{"formula": "VOCl (vanadium(III) oxychloride)", "sg": "No. 59", "case": "biaxial ε∥ = -0.8%, (001) plane", "xc": "r2SCAN+D3(BJ)", "maximum site-projected spin moment [Bohr magnetons]": 1.875, "strain energy per atom [meV atom⁻¹]": 1.450, "average in-plane stress (tensile positive) [GPa]": -1.630, "experiment": "unstrained VOCl (Pmmn): ordered moment 1.3 μB (for V, 2 K, neutron powder diffraction)"}
{"formula": "CuFeMn₂O₆", "sg": "No. 146", "xc": "HSE", "maximum site-projected spin moment [Bohr magnetons]": 3.896}
{"formula": "Sr2BiVO6", "sg": "I4mm", "xc": "r²SCAN", "maximum site-projected spin moment [Bohr magnetons]": 0.000}
{"formula": "AgCuCr₂Se₄", "sg": "No. 8", "case": "biaxial ε∥ = +3%, (001) plane", "xc": "LDA", "maximum site-projected spin moment [Bohr magnetons]": 2.847, "strain energy per atom [meV atom⁻¹]": 13.86, "average in-plane stress (tensile positive) [GPa]": 3.966}
{"formula": "Fe3WO6", "sg": "P-1", "xc": "r²SCAN", "maximum site-projected spin moment [Bohr magnetons]": 3.650}
{"formula": "Bi2ScFeO6", "sg": "R3", "case": "+3% biaxial strain in the (11-20) plane, other dimensions held", "xc": "GGA-PBEsol", "maximum site-projected spin moment [Bohr magnetons]": 3.939, "average in-plane stress (tensile positive) [GPa]": 5.610}
{"formula": "ilmenite-type MnNiO₃", "case": "biaxial ε∥ = +0.8%, (0001) plane", "xc": "PBE+rVV10L+U", "maximum site-projected spin moment [Bohr magnetons]": 3.012, "experiment": "unstrained MnNiO3 (R-3): ordered moment 2.2 μB (for Mn, neutron diffraction)"}
{"formula": "Ba₄Ni₃F₁₄", "sg": "No. 189", "xc": "PBE+U", "maximum site-projected spin moment [Bohr magnetons]": 1.840}
{"formula": "Ge2MoCrTe6", "case": "sheet, +0.5% uniaxial strain in its plane, at right angles to a shortest lattice vector", "xc": "PW91", "maximum site-projected spin moment [Bohr magnetons]": 3.334, "strain energy per atom [meV atom⁻¹]": 0.172, "uniaxial stress (tension positive) [N/m]": 0.273}
{"formula": "TiBr3", "case": "sheet, -0.75% uniaxial strain along a shortest lattice vector", "xc": "r²SCAN", "maximum site-projected spin moment [Bohr magnetons]": 0.868}
{"formula": "MnZnS₂", "sg": "No. 8", "xc": "mBJ", "maximum site-projected spin moment [Bohr magnetons]": 4.249}
{"formula": "Cs6Fe2O5", "sg": "C2/m", "xc": "PBE+U", "maximum site-projected spin moment [Bohr magnetons]": 3.650}
{"formula": "K₃Re₂OBr₁₀", "sg": "No. 139", "xc": "GGA-PBE", "maximum site-projected spin moment [Bohr magnetons]": 0.961}
{"formula": "pyroxene CaMnGe₂O₆", "xc": "PBE+U", "maximum site-projected spin moment [Bohr magnetons]": 4.620, "experiment": "ordered moment 4.17 μB (for Mn, 2 K, neutron powder diffraction)"}
{"formula": "InCrV2O8", "sg": "C2/m", "xc": "GGA-PBE", "maximum site-projected spin moment [Bohr magnetons]": 2.839}
{"formula": "kappa-AlCo₃C", "case": "constrained to the MgCo₃C lattice", "xc": "GGA-PBE", "maximum site-projected spin moment [Bohr magnetons]": 0.000}
{"formula": "Pb₂CoZnS₄", "sg": "No. 123", "xc": "GGA-PBEsol", "remark": "doubtful", "maximum site-projected spin moment [Bohr magnetons]": 1.303}
{"formula": "Ta₄MnS₈", "sg": "No. 194", "case": "biaxial ε∥ = +1.2%, (0001) plane", "xc": "GGA-PBE", "maximum site-projected spin moment [Bohr magnetons]": 3.920, "strain energy per atom [meV atom⁻¹]": 3.855, "average in-plane stress (tensile positive) [GPa]": 2.822, "experiment": "unstrained Mn0.25TaS2 (alloy): ordered moment 4.2 μB (for Mn, 4.2 K)"}
{"formula": "Ba₂YMn₃O₈", "sg": "No. 123", "xc": "PBE+U", "maximum site-projected spin moment [Bohr magnetons]": 4.130}
{"formula": "ZrFe₆Ge₆", "sg": "No. 191", "xc": "GGA-PBE", "maximum site-projected spin moment [Bohr magnetons]": 2.040, "experiment": "ordered moment 1.96 μB (for Fe, 2 K, powder neutron diffraction)"}
{"formula": "CrNbF₆", "sg": "No. 139", "case": "biaxial ε∥ = +4.5%, (001) plane", "xc": "GGA-PBE", "maximum site-projected spin moment [Bohr magnetons]": 3.752, "strain energy per atom [meV atom⁻¹]": 41.04, "average in-plane stress (tensile positive) [GPa]": 7.061}
{"formula": "CoSO₄ (cobalt sulfate)", "sg": "No. 63", "case": "ferromagnetic (001) sheets with alternating magnetization", "xc": "r2SCAN+rVV10", "maximum site-projected spin moment [Bohr magnetons]": 2.720, "experiment": "CoSO4 (CrVO4 type, Cmcm): ordered moment 3.3 μB (for Co)"}
{"formula": "BiMnSnO₅", "sg": "No. 12", "xc": "r²SCAN", "maximum site-projected spin moment [Bohr magnetons]": 1.720}
{"formula": "AgCrHfS₄", "sg": "No. 10", "case": "ε_[100] = +1.6%, uniaxial", "xc": "HSE03", "maximum site-projected spin moment [Bohr magnetons]": 3.057}
{"formula": "Cs₂MnS₂", "sg": "No. 72", "xc": "WC", "maximum site-projected spin moment [Bohr magnetons]": 4.281}
{"formula": "RuNiF6", "case": "sheet", "xc": "LAK", "remark": "not the ground state", "maximum site-projected spin moment [Bohr magnetons]": 1.786}
{"formula": "AgMnF₄", "sg": "No. 215", "xc": "GGA-PBEsol", "maximum site-projected spin moment [Bohr magnetons]": 3.648}
{"formula": "CdMnCl₄", "case": "2D sheet, +2% in-plane uniaxial strain perpendicular to the shortest lattice vector, other dimensions fixed", "xc": "GGA-PBE", "maximum site-projected spin moment [Bohr magnetons]": 4.463, "strain energy per atom [meV atom⁻¹]": 1.525, "uniaxial stress (tension positive) [N/m]": 0.588}
{"formula": "La₂CrNiO₆", "sg": "No. 148", "xc": "r²SCAN", "maximum site-projected spin moment [Bohr magnetons]": 1.910}
{"formula": "cubic CaVO3", "sg": "Pm-3m", "xc": "revPBE", "remark": "doubtful", "maximum site-projected spin moment [Bohr magnetons]": 0.255}
{"formula": "Cs₂MnTe₂", "sg": "No. 72", "xc": "SCAN", "maximum site-projected spin moment [Bohr magnetons]": 4.398}
{"formula": "Ca2FeF6", "sg": "Cmce", "xc": "PBE+U", "maximum site-projected spin moment [Bohr magnetons]": 3.790}